DFT results

* Ba2AgCu2 in R-3m: HSE06 hybrid DFT heat of formation -0.05 eV per atom
* La2Br4ICl in Amm2, orthorhombic: HISS shear modulus (VRH average) 6.40 GPa, VRH Young's modulus 15.93 GPa, max. Γ phonon freq. (computed cell) 224.1 cm⁻¹, energy of mixing ΔE_mix (reference states: LaBr2I and LaBr2Cl, both in space group Cmcm) 4.581 meV atom⁻¹, νH 0.244, longitudinal wave speed cL in a polycrystal 2.062 km s⁻¹
* SrPbCdO2Br2 in Cm, monoclinic: DFT (PBEsol) computed lowest direct band-gap energy E_dir 2.777 eV
* CrTiSi3C5 in P3m1, -1% biaxial strain in the (0001) plane: DFT (PBEsol) volume 10.8 Å^3/atom
* BaCaAs2 in P-6m2: HSEsol+SOC average electron effective mass 0.21 m0
* HgInBr in F-43m, cubic: B1WC computed band gap 1.46 eV
* 3C-BaOsO3: CHGNet 0.3.0 (machine-learned potential) volume 13.4 Å^3/atom
* BaSrAg2As2 in P-3m1, trigonal: r2SCAN meta-GGA heat of formation -0.94 eV per atom
* Sc2AlF9 in P-3m1, trigonal: r2SCAN meta-GGA (remark: without LO-TO splitting) ω_max(Γ) 699 cm⁻¹
* Hg5Se4Te in R3m, -1.2% uniaxial strain along [0001]: DFT (PBEsol) volume 29.8 Å^3/atom
* Cs2ZrCl6 in P-3m1, +1% uniaxial strain along [1-100]: r2SCAN meta-GGA lowest zone-center optical phonon frequency (negative if imaginary) 43.16 cm⁻¹
* 15R-ZnS in R3m, +3% biaxial strain in the (0001) plane: HSE06 hybrid DFT (remark: doubtful: a label or description may not fit the structure that was computed) computed lowest direct band-gap energy E_dir 3.162 eV; vs expt.: unstrained ZnS (F-43m): band gap 3.7 eV (295 K, optical transmission)